Calculated properties

orthorhombic ZrCrAs (Pnma) (in the ZrCrP lattice) was studied in DFT (r2SCAN), where its average DOS within approximately ±0.4 eV of the Fermi level equals 0.396 states/eV per atom, its isotropic shear modulus μ (Hill approximation) equals 108.9 GPa, its polycrystalline Young's modulus (Hill) equals 274.6 GPa, its largest local magnetic moment (spin contribution) equals 2.716 Bohr magnetons, its ν (Hill average) equals 0.261 and its v$_L$ (polycrystal) equals 6.550 km s⁻¹. Within DFT (r2SCAN), tetragonal ordered In$_{0.75}$Ga$_{0.25}$As$_{0.75}$P$_{0.25}$ (P4/mmm) (biaxially strained by -2.4% in the (001) plane) is found to have a strain component in the direction normal to (001) of 1.517 %. Within MACE-MPA-0 (machine-learned potential), MnFe2Pd2Ni7 (Pmm2) is found to have a bulk elastic modulus of 185 GPa. Experiment gives unstrained Bi2Se2Te (alloy, R-3m) a band gap of 0.25 eV (ARPES at 10-80 K). Within DFT (r2SCAN), skippenite (Bi2Se2Te) (R-3m) (+1.5% biaxial strain in the (11-20) plane) is found to have a computed energy band gap of 1.15 eV. Co2NiAl (Fm-3m) (+1.6% uniaxial strain along [111]) was studied in SCAN, where its cell volume per atom equals 11.0 Å3/atom. When ZrPtSi (Pnma) is measured, the volume is 16.17 Å³/atom (295 K, diffraction). Within DFT (PBEsol), hexagonal ZrPtSi (P-62m) is found to have a cell volume per atom of 16.1 Å3/atom. Within DFT (r2SCAN), cubic CuAuAgIn (F-43m) is found to have an average DOS within approximately ±0.2 eV of the Fermi level of 0.253 states/eV per atom and a mean carrier speed at the Fermi energy of 13.94 10⁵ m/s. Within DFT (LDA), trigonal ordered Zn$_{0.5}$Hg$_{0.5}$Se$_{0.5}$Te$_{0.5}$ (P3m1) is found to have a cell volume per atom of 27.2 Å3/atom. Zr6ZnBi2 (P-62m) was studied in PET-MAD-S 1.6 (machine-learned potential), where its cell volume per atom equals 22.9 Å3/atom. Experimentally, C6H8Br4Hg2N2 (P-1) has a volume of 15.39 Å³/atom (100 K, diffraction). Within HSE06+D3(BJ), C6H8Br4Hg2N2 (P-1) is found to have a cell volume per atom of 15.2 Å3/atom. Within DFT (PBEsol), tetragonal magnesium orthostannate (I-42d) (remark: without LO-TO splitting) is found to have a highest Γ-point phonon frequency of 680 cm^-1. Within DFT (PBEsol), Fe2Pd3Ni3 (Pm) (+1.5% biaxial strain in the (001) plane, other dimensions held) is found to have a mean nearest-neighbour (NN) spacing of 2.530 Å, a d$_{min}$(Fe–first shell) of 2.463 Å and a maximum first-shell Fe–neighbour separation r$_{max}$ of 2.714 Å.